{"compound": "HfMoGe", "space_group": "Pnma", "method": "HSE06", "remark": "doubtful: it includes the strain energy of another functional's geometry", "formation energy [eV atom⁻¹]": -0.63}
{"compound": "In2Ga3P4As", "space_group": "Imm2", "method": "PBEsol", "formation energy [eV atom⁻¹]": -0.29}
{"compound": "Mg3YSc3", "space_group": "P63/m", "method": "LDA", "remark": "doubtful: it includes the strain energy of another functional's geometry", "formation energy [eV atom⁻¹]": 0.03}
{"compound": "LiNbO3-type MgTiO3", "space_group": "R3c", "experimental value": "MgTiO3 (R-3): formation enthalpy -3.26 eV/atom (298 K, Kubaschewski's thermochemical tables)", "method": "r2SCAN", "formation energy [eV atom⁻¹]": -3.22}
{"compound": "ordered Ta1.25Nb0.75C", "space_group": "Cm", "method": "MACE-MPA-0 (machine-learned potential)", "formation energy [eV atom⁻¹]": -0.60}
{"compound": "AlGaBi2V4O16", "space_group": "P1", "method": "PBEsol", "formation energy [eV atom⁻¹]": -2.18}
{"compound": "Ti2Ru3Ga", "space_group": "P4/mmm", "method": "r2SCAN", "formation energy [eV atom⁻¹]": -0.74}
{"compound": "Ge3Si", "space_group": "I-42d", "method": "MACE-MPA-0 (machine-learned potential)", "formation energy [eV atom⁻¹]": 0.01}